DFT results

Task: estimate the PBEsol result for α-Al2O3 (R-3c) (at 6 GPa).
Answer: volume 8.4 Å3/atom
In the lab, Al2O3 (R-3c) at ambient pressure shows a volume of 8.47 Å³/atom (300 K, diffraction).

Q: What does PET-OMat-S (machine-learned potential) give for NiO (nickel monoxide) (R-3m)?
A: The volume is 9.4 Å3/atom.
In experiments on NiO (Fm-3m), the volume is 9.08 Å³/atom (diffraction).

Task: estimate the LDA result for Ge1 Hf1 O8 Si1 Sn1 (I-4m2).
Answer: volume 10.9 Å3/atom

Q: What does optB88-vdW give for ZrCo6Si2Ge4 (P-6m2)?
A: The volume is 13.0 Å3/atom.

Task: estimate the PET-OMat-S (machine-learned potential) result for NbWAs2P2 (Cm) (+1.5% uniaxial strain along [001]).
Answer: volume 17.0 Å3/atom

Task: estimate the PBE result for GeSi3C4 (P3m1).
Answer: volume 10.9 Å3/atom

Task: estimate the SevenNet-0 (machine-learned potential) result for S1 Se1 Sn1 (R3m) (+1.6% uniaxial strain along [1-100]).
Answer: volume 26.5 Å3/atom

Task: estimate the PBEsol result for PtInTl (F-43m).
Answer: volume 22.7 Å3/atom

Q: What does PET-OMat-S (machine-learned potential) give for InGaAl4N6 (P3m1)?
A: The volume is 11.7 Å3/atom.

Task: estimate the PBEsol result for Br2 Cl1 K3 (P-6m2) (P-6m2 order with 38% unlike pairs).
Answer: volume 33.7 Å3/atom

Task: estimate the PET-OMat-S (machine-learned potential) result for Ag2 Ni1 O2 (R-3m) (remark: doubtful: it relaxed to a cell whose proportions differ from the given one's by over 8%).
Answer: volume 12.3 Å3/atom
As measured, Ag2 Ni1 O2 (R-3m) has a volume of 11.82 Å³/atom (diffraction).

Task: estimate the SevenNet-0 (machine-learned potential) result for RuCo2Cu (C2/m) (+3.6% uniaxial strain along [010]) (remark: not the ground state).
Answer: volume 12.1 Å3/atom

Task: estimate the PET-OMat-S (machine-learned potential) result for ordered CdS0.5Se0.5 (I2_12_12_1) (+1% biaxial strain in the (001) plane).
Answer: volume 28.1 Å3/atom

Task: estimate the PBE result for Au1 Cl3 Cs1 Cu1 (Ama2) (+0.8% uniaxial strain along [100]).
Answer: volume 32.1 Å3/atom

Task: estimate the LDA result for ordered Al0.5In0.5N (R-3m) (+0.75% uniaxial strain along [0001]).
Answer: volume 10.3 Å3/atom

Q: What does PBEsol give for Ba1 Hf1 La2 O6 (R32) (at 6 GPa)?
A: The volume is 16.2 Å3/atom.

Q: What does PBE+U give for Co1 Cu1 F8 Na4 (I4/mcm)?
A: The volume is 13.7 Å3/atom.

Task: estimate the MACE-MPA-0 (machine-learned potential) result for ordered LiTa0.5Nb0.5O3 (R3) (+2.4% uniaxial strain along [0001]).
Answer: volume 11.1 Å3/atom

Task: estimate the WC result for wurtzite-derived Zn3MoN4.
Answer: volume 12.1 Å3/atom
In experiments on Zn3MoN4 (Pmn21), the volume is 12.33 Å³/atom (295 K, diffraction).

Q: What does PBE give for B2 CoAl (Pm-3m)?
A: The volume is 11.6 Å3/atom.

Q: What does MACE-MPA-0 (machine-learned potential) give for In4 N3 P1 (P-43m)?
A: The volume is 18.0 Å3/atom.

Task: estimate the PBE result for ordered ZnS0.2Se0.6Te0.2 (Imm2) (+0.8% biaxial strain in the (001) plane).
Answer: volume 24.1 Å3/atom

Task: estimate the r2SCAN+D3(BJ) result for ilmenite-type LiNbO3 (R-3) (+2.4% biaxial strain in the (0001) plane).
Answer: volume 11.4 Å3/atom
Measurements on unstrained LiNbO3 (R-3) find a volume of 11.26 Å³/atom (diffraction).

Task: estimate the GFN1-xTB (tight binding) result for rhombohedral Bi2Se3 (R-3m) (+2% biaxial strain in the (0001) plane).
Answer: volume 26.0 Å3/atom
When unstrained Bi2Se3 (R-3m) is measured, the volume is 28.38 Å³/atom (diffraction).

Q: What does revPBE+D3 give for Cd4S3Se (P3m1)?
A: The volume is 25.5 Å3/atom.

Q: What does MACE-MPA-0 (machine-learned potential) give for Ca3Ru2O7 (bilayer calcium ruthenate) (I4/mmm)?
A: The volume is 12.6 Å3/atom.

Task: estimate the PBE result for ordered Hf0.25Zr0.25Ti0.5O2 (Pm) (+2% uniaxial strain along [001]).
Answer: volume 19.0 Å3/atom

Q: What does PBE+D3 give for ordered Ga0.8Al0.2N (I-4)?
A: The volume is 11.5 Å3/atom.

Q: What does MACE-MPA-0 (machine-learned potential) give for Co1 Rh1 (Fd-3m)?
A: The volume is 13.0 Å3/atom.

Task: estimate the r2SCAN result for Hf2 Ni1 Si4 Zr1 (Pm).
Answer: volume 16.3 Å3/atom

Task: estimate the PBEsol result for C1 In1 Nb1 S1 (R3m).
Answer: volume 16.8 Å3/atom

Task: estimate the PBE result for Ge2 N2 O1 (Cmc2_1) (-1.2% uniaxial strain along [001]).
Answer: volume 14.1 Å3/atom
In experiments on unstrained Ge2 N2 O1 (Cmc21), the volume is 13.68 Å³/atom (diffraction).